## orthorhombic elemental chlorine (Pbca), at 4 GPa
r²SCAN+D3(BJ) results
V/N: 22 Å³/atom
expt.: Cl (Cmce) at ambient pressure: volume = 29.05 Å³/atom (diffraction)

## R-diniobium pentoxide, -0.75% biaxial strain in the (100) plane
DFT (r2SCAN) results
direction-averaged hole mass mh (harmonic mean): 1.913 m_0

## Fe2CoAlC (P4/mmm)
DFT-PBEsol results
V/N: 10 Å³/atom

## monoclinic LiY2RuO6 (C2/m), at 10 GPa
DFT-PBEsol results
V/N: 10 Å³/atom

## tetragonal WTa5Al2 (P-4m2)
MACE-MPA-0 (machine-learned potential) results
V/N: 17 Å³/atom

## C3Ge3Si2 (R3m)
DFT-PBEsol results
V/N: 14 Å³/atom

## CaPdNi (Imma)
DFT-PBEsol results
V/N: 17 Å³/atom

## monoclinic Fe2Ru2Pt4Ni5 (Cm)
r²SCAN+rVV10 results
remark: doubtful: it includes the strain energy of another functional's geometry
formation enthalpy: 0.0 eV per atom

## rhombohedral In4B3P6Sb (R3m)
hybrid DFT (HSE06) results
formation enthalpy: 0.1 eV per atom

## monoclinic NiAl2S4 (C2/m)
HISS results
calculated band gap Eg: 3.3 eV

## cubic Cs2PbHgCl6 (Fm-3m), -3.6% uniaxial strain along [111], other dimensions held
MS2 results
remark: doubtful
electron effective mass: 0.28 m_0

## Na2ZnSnSe4 (I-42m), at 1 GPa
DFT (r2SCAN) results
remark: doubtful: two programs disagree under PBEsol
electron effective mass: 0.46 m_0

## tetragonal Zr3Pt4P4 (I-42m)
PET-OMat-S (machine-learned potential) results
minimum optical phonon frequency ω_min at the Γ point (imaginary modes negative): -49.84 cm^-1

## monoclinic MnWSe4 (P2/c)
DFT-PBEsol results
magnetic moment per atom: 0.3 μB/atom

## cubic CsPbCl3 (Pm-3m), -1% biaxial strain in the (001) plane
DFT-PBEsol results
calculated band gap Eg: 1.7 eV

## YAlCl6 (C2), -1% biaxial strain in the (001) plane
r²SCAN+D3(BJ) results
V/N: 25 Å³/atom